Simulation summary

tetragonal In₂CaSi₂ in P4mm, tetragonal, Pb at the In position (site 1 of 2), 8.33% Pb by DFT-PBEsol => cell parameter a 4.398 Å, cell length c 7.108 Å, average distance from the dopant site to its 10 nearest neighbors 3.128 Å, relative change in volume per atom 1.256 %
Hf3ZrO8 in Pmm2, neutral Hf vacancy (site 2 of 2), 24-atom cell, from the pure elements by SevenNet-l3i5 (machine-learned potential) => formation energy E_f 16.4 eV
cubic In₂AgNa₃ in Fd-3m, cubic, Cd at the Ag position, 1 in 4 by DFT (r2SCAN) => cell parameter a 13.71 Å, average distance from the dopant site to its 6 nearest neighbors 3.017 Å, relative change in volume per atom 1.681 %
orthorhombic Bi₂InTl in Pmma, orthorhombic, (100) face, 4.8 Å film by DFT (r2SCAN) => work function φ 3.8 eV
rutile-type SiO₂ by SevenNet-l3i5 (machine-learned potential) => volume per atom 8 Å^3/atom [expt.: volume = 7.75 Å³/atom (diffraction)]
C, substitutional Ge atom in a sheet, 1 in 32 by RPBE => ionization potential 4.4 eV
bcc In, (001) face, 5.7 Å film by DFT (r2SCAN) => work function φ 4.2 eV [expt.: In (I4/mmm): work function = 4.2 eV]
KSnO3 in P4mm by rSCAN (remark: doubtful: it includes the strain energy of another functional's geometry) => ΔEf -1.3 eV/atom
cubic Ba in Im-3m, cubic by PET-OMAD-S (machine-learned potential) => volume per atom 58 Å^3/atom [expt.: volume = 63.44 Å³/atom (300 K, diffraction)]
trigonal MoW₂SnS₈ in P3m1, trigonal, neutral S vacancy defect (site 6 of 8), 36-atom cell, from the pure elements by DFT (r2SCAN) (remark: doubtful: it includes the strain energy of another functional's geometry) => formation energy E_f 3.2 eV
tetragonal ordered Sr₀.₅Ca₀.₅TiO₃ in I-42m, tetragonal, (100) face, 5.4 Å film by DFT-PBE => electron affinity χ 2.3 eV
orthorhombic Ti₂PbCaO₆ in Pmm2, orthorhombic by WC => volume per atom 13 Å^3/atom